C₁₂H₂₀S₆ (I4₁/a, no. 88) by r²SCAN+rVV10 shifted to the HSE06 gap -> n∞ 1.82, optical permittivity ε_opt 3.31, index of refraction at 589 nm 1.85, zero-frequency electronic birefringence Δn(0) 0.005, birefringence value (Δn) at λ = 589 nm 0.003, Abbe value 35
ScAuZn (Immm, no. 71) by r²SCAN -> cell volume per atom 17.8 Å³/atom
CaSn3Te4 (I4/mmm) by r²SCAN+rVV10 -> bulk elastic modulus 46 GPa
C₁₀H₇NS (P1̄, no. 2) by r²SCAN+rVV10 -> average electron effective mass 4.40 m_e
WRuRhIr (Pmmm, no. 47) by r²SCAN -> computed band-gap energy 0.00 eV
FeGe (Pnma) by HSE -> computed band-gap energy 0.00 eV [expt.: FeGe (hexagonal kagome (CoSn type), P6/mmm): band gap 0 eV (metallic, no gap)]
Cu₅Zn₂ (C2/c, no. 15) by r²SCAN -> Cu 3d orbital occupancy per atom 9.8, occupied Cu 3d band center relative to the Fermi level -3.19 eV, Zn 3d orbital occupancy per atom 10, occupied Zn 3d band center relative to the Fermi level -7.74 eV
YBiPuO₂ (I4mm, no. 107) by r²SCAN -> DOS at EF with SOC 0.40 per eV per atom